Crystal; Symmetry; System; Method; Result; experimental value
CaGeN2; Pna21; -; HSE06; computed least direct gap 4.24 eV; -
tetrathallium mercury hexaiodide; P4/mnc, #128; -; r2SCAN+rVV10; computed least direct gap 1.31 eV; -
Cl2Pb4Se3; P-3m1, #164; -; HSE06; "computed least direct gap 1.33 eV; computed band gap with spin-orbit coupling 0.81 eV"; -
CdHNaO2; Cmcm, #63; -; HSE06; computed least direct gap 3.03 eV; -
Li2CrO3; C2/c; -; r2SCAN+U; computed least direct gap 1.93 eV; -
ClIO5Sr; Cm, #8; -; r²SCAN; computed least direct gap 2.92 eV; -
Br4Na2Zn; Pnma, #62; -; HSE06; computed least direct gap 5.13 eV; -
Mo2Te6W; R3m, #160; -; HSE06+D3; "computed least direct gap 1.50 eV; density 9.17 g/cm³; energy above competing phases 4 meV/atom"; -
BaH2Se2; C2/c, #15; -; HSE06; computed least direct gap 3.36 eV; -
ClO3ScSr2; P4/nmm, #129; -; r2SCAN+rVV10; computed least direct gap 4.86 eV; -
TiO(C2O4); Imm2; -; r2SCAN+D4; computed least direct gap 3.40 eV; -
MoTe4W; Pm, #6; spin-restricted; HSE06; "computed least direct gap 1.51 eV; density 7.90 g/cm³"; -
As2Au3K2Rb; R-3m, #166; -; HSE06; computed least direct gap 1.44 eV; -
As3Ca2Mn4P; C2/m, #12; -; HSE06; computed least direct gap 0.87 eV; -
scandium orthotantalate; I4_1md, #109; -; HSE06; computed least direct gap 5.12 eV; -
IS2Tl5; I4/mcm, #140; -; HSE06; computed least direct gap 1.13 eV; -
tellurium(IV) oxide; P2_1/c, #14; -; HSE06; computed least direct gap 3.49 eV; TeO2 (alpha-TeO2 (paratellurite), P41212): smallest direct gap = 3.79 eV (powder, diffuse reflectance spectroscopy)
BrIO4Ta2; Amm2, #38; -; HSE06; computed least direct gap 1.95 eV; -
Cs2MgH4; C2/m; -; r2SCAN+rVV10; computed least direct gap 4.03 eV; -
Mn3SeS2; Imm2; -; HSE06; computed least direct gap 3.39 eV; -
BrNO3; C2, #5; -; r2SCAN+D4; computed least direct gap 2.60 eV; -
lead diiodide; I4_1/amd, #141; -; HSE06; computed least direct gap 2.42 eV; PbI2 (P-3m1): band gap = 2.3 eV
thallium hexafluorogermanate; P-3m1, #164; -; HSE06; "computed least direct gap 6.28 eV; density 6.41 g/cm³; energy above competing phases 5 meV/atom"; -
chalcopyrite AgFeSe2; I-42d, #122; -; HSE06; "computed least direct gap 1.82 eV; density 5.42 g/cm³"; -